Calculated properties

Cu in Fm-3m
functional: GGA-PBE
volume: 12.0 Å³ per atom
observed: volume = 11.60 Å³/atom (diffraction)

Al (aluminum), uniaxial strain ∥ [111]: +1%
functional: GGA-PBEsol
volume: 16.2 Å³ per atom
observed: unstrained Al (Fm-3m): volume = 16.41 Å³/atom (diffraction)

tetragonal Pt-Rh compound Pt5Rh3 in I4/mmm, tetragonal, +1% (001) biaxial strain
functional: LDA
volume: 14.3 Å³ per atom

TaWMo6 in Pm
functional: GGA-PBEsol
volume: 15.7 Å³ per atom

orthorhombic Pd2GeSi in Pmma, orthorhombic
functional: optB88-vdW
volume: 15.8 Å³ per atom

orthorhombic SiGeC14 in Imm2, orthorhombic, +1.5% (100) biaxial strain
functional: GFN1-xTB (tight binding)
volume: 7.3 Å³ per atom

rhombohedral CoTi3O7 (cobalt titanium oxide) in R-3, rhombohedral
functional: PBE+U
volume: 11.9 Å³ per atom

NiAs-type NiBi in P63/mmc, -2% uniaxial strain along [0001]
functional: GGA-PBEsol
volume: 18.8 Å³ per atom

CoTi in Pm-3m
functional: LAK
remark: doubtful
volume: 14.1 Å³ per atom

sudburyite (palladium antimonide), P63/mmc symmetry prior to optimization
functional: MACE-MPA-0 (machine-learned potential)
volume: 21.1 Å³ per atom
observed: volume = 20.10 Å³/atom (diffraction)

monoclinic CoPS3 (cobalt phosphorus trisulfide) in C2/m, monoclinic
functional: rev-vdW-DF2
volume: 17.3 Å³ per atom

monoclinic Ba2LaAg5S6 (barium lanthanum silver sulfide) in C2/m, monoclinic
functional: GGA-PBEsol
volume: 22.9 Å³ per atom
observed: volume = 23.47 Å³/atom (diffraction)

orthorhombic Sr2ZrTiO6 (strontium zirconium titanium oxide) in Amm2, orthorhombic
functional: rigid-ion Morse (force field)
remark: doubtful
volume: 13.2 Å³ per atom

LiInPI in R3m
functional: GGA-PBEsol
volume: 24.4 Å³ per atom

cubic Fe-Co compound FeCo3 in Pm-3m, cubic
functional: GGA-PBEsol
volume: 10.6 Å³ per atom

trigonal CuGaSSe in P3m1, trigonal
functional: GGA-PBEsol
volume: 20.2 Å³ per atom